Compound & Symmetry & Method & Average volume per atom [Å³ per atom] & measured \\
\hline
orthorhombic MnCmSe3 & Cmcm, no. 63 & r2SCAN meta-GGA & 22.6 & - \\
monoclinic SrLa2WO7 & P21/c, no. 14 & r2SCAN meta-GGA & 14.2 & - \\
layered perovskite Na2Eu2Ti3O10 & - & r2SCAN meta-GGA & 12.1 & - \\
orthorhombic CaCuSn3 & Cmmm, no. 65 & r2SCAN meta-GGA & 25.0 & - \\
rhombohedral La12ZrCo7 & R-3, no. 148 & r2SCAN meta-GGA & 27.9 & - \\
triclinic C11H11NO3 & P-1, no. 2 & r²SCAN+rVV10 & 9.1 & - \\
Y4ZrSb5 & I4/m & r²SCAN+rVV10 & 28.3 & - \\
trigonal Y3Cu2Ga & P-3m1, no. 164 & r2SCAN meta-GGA & 21.6 & - \\
tetragonal Eu2MoO4(AsO4) & I-4, no. 82 & r2SCAN meta-GGA & 13.1 & - \\
BaAu11 & I41/amd & r2SCAN meta-GGA & 20.2 & - \\
monoclinic LuAg(CO3)2 & C2/c, no. 15 & r2SCAN meta-GGA & 11.9 & - \\
rhombohedral SrPa(BO3)2 & R-3, no. 148 & r2SCAN meta-GGA & 13.6 & - \\
monoclinic Ca2Ir2In & C2/c, no. 15 & r2SCAN meta-GGA & 22.4 & - \\
orthorhombic Sc3Au2Sn & Cmmm, no. 65 & r2SCAN meta-GGA & 20.4 & - \\
monoclinic C8H4Cl2CuN2S4 & C2/m, no. 12 & r²SCAN+rVV10 & 13.9 & volume = 14.65 Å³/atom (298 K, diffraction) \\
C3H6ClN3O4 & Cmc21 & r²SCAN+rVV10 & 9.7 & volume = 10.23 Å³/atom (293 K, diffraction) \\